{"compound": "orthorhombic Pd₂Ta", "space_group": "Immm", "system": "-0.75% strain applied along the [001] axis", "method": "PET-OMat-S (machine-learned potential)", "volume [Å³ per atom]": 16, "measured": "unstrained Pd2Ta (Immm): volume 15.36 Å³/atom (diffraction)"}
{"compound": "monoclinic Cd₂MgBa₃O₆", "space_group": "C2", "method": "GGA-PBEsol", "volume [Å³ per atom]": 18}
{"compound": "B3NP2", "space_group": "Imm2", "system": "-3% uniaxial strain along [010]", "method": "PET-MAD-S 1.6 (machine-learned potential)", "volume [Å³ per atom]": 9}
{"compound": "cubic V₄WMn", "space_group": "F4̄3m", "method": "GGA-PBEsol", "volume [Å³ per atom]": 13}